Simulation summary

We ran HSE06+BSE on a 2D sheet of LuOBr (remark: doubtful) and found that its lowest direct exciton binding energy is 0.965 eV and its optical gap (lowest bright exciton) is 4.503 eV. We ran HSE06+BSE on the rubidium gold carbide RbAuC₂ (No. 123) (remark: doubtful: the k-mesh, or the interpolation on it, may be too coarse) and found that its lowest direct exciton binding energy is 0.723 eV. When delafossite CuAlO2 (R-3m) is calculated with HSE06+BSE, the lowest direct exciton binding energy is 0.596 eV, the optical gap (lowest bright exciton) is 3.609 eV, the photon energy at which the absorption coefficient reaches 10 μm⁻¹ is 3.377 eV, the R(589 nm) is 17.87 % and the refractive index at 589 nm is 2.464. We ran HSE06+BSE on the lanthanum tantalum oxide LaTaO₄ (No. 13) (remark: doubtful) and found that its lowest direct exciton binding energy is 0.897 eV and its refractive index n at 589 nm with electron-hole interaction is 2.168. When rock-salt SrO (No. 225) is calculated with G0W0+BSE, the lowest direct exciton binding energy is 0.420 eV, the optical gap (lowest bright exciton) is 4.772 eV and the refractive index n at 589 nm with electron-hole interaction is 2.019. As measured, it has a refractive index of 1.8695 (at 600 nm). We ran G0W0+BSE on Si4N4SO (Cm) and found that its lowest direct exciton binding energy is 0.845 eV, its optical gap (lowest bright exciton) is 6.475 eV and its refractive index n at 589 nm with electron-hole interaction is 2.006. When NaNbO3 (Pm-3m) is calculated with G0W0+BSE, the lowest direct exciton binding energy is 0.327 eV, the optical gap (lowest bright exciton) is 3.723 eV and the refractive index n at 589 nm with electron-hole interaction is 2.442. We ran G0W0+BSE on K2BrCl (P4/mmm) (1 + 1 superlattice) and found that its lowest direct exciton binding energy is 0.983 eV, its optical gap (lowest bright exciton) is 6.837 eV and its refractive index n at 589 nm with electron-hole interaction is 1.619. We ran HSE06+BSE on ordered Hf₀.₅Zr₀.₅O₂ (No. 6) ((3,3) superlattice) and found that its lowest direct exciton binding energy is 0.564 eV and its refractive index n at 589 nm with electron-hole interaction is 2.281. When GeS2 (I-42d) is calculated with G0W0+BSE, the lowest direct exciton binding energy is 0.569 eV, the optical gap (lowest bright exciton) is 3.881 eV and the refractive index n at 589 nm with electron-hole interaction is 2.451. Measurements on GeS2 (amorphous) find a refractive index of 2.2 (at 589 nm).